{"formula": "Hg2MgS6Zn3", "sg": "Cm, #8", "xc": "SevenNet-0 (machine-learned potential)", "energy of formation [eV/atom]": -0.66}
{"formula": "Ge6NbTa2", "sg": "C222, #21", "xc": "hybrid DFT (HSE06)", "energy of formation [eV/atom]": -0.33}
{"formula": "As3SbY4", "sg": "Pm-3m, #221", "xc": "PET-OMAD-S (machine-learned potential)", "energy of formation [eV/atom]": -1.45}
{"formula": "As4Ga7PSb2", "sg": "R3m, #160", "xc": "AM05", "remark": "doubtful: it includes the strain energy of another functional's geometry", "energy of formation [eV/atom]": -0.25}
{"formula": "Na3O4Re", "sg": "I-42m, #121", "xc": "DFT (r2SCAN)", "energy of formation [eV/atom]": -1.79}
{"formula": "antiperovskite AlCTi3", "xc": "DFT (r2SCAN)", "energy of formation [eV/atom]": -0.69}
{"formula": "Mg2Y", "sg": "I4/mmm, #139", "xc": "DFT (LDA)", "energy of formation [eV/atom]": -0.06, "expt.": "Mg2Y (P63/mmc): formation enthalpy -36.01 kJ/mol (calorimetry)"}
{"formula": "CuKO2Rb2", "sg": "I4/mmm, #139", "xc": "SevenNet-l3i5 (machine-learned potential)", "energy of formation [eV/atom]": -0.99}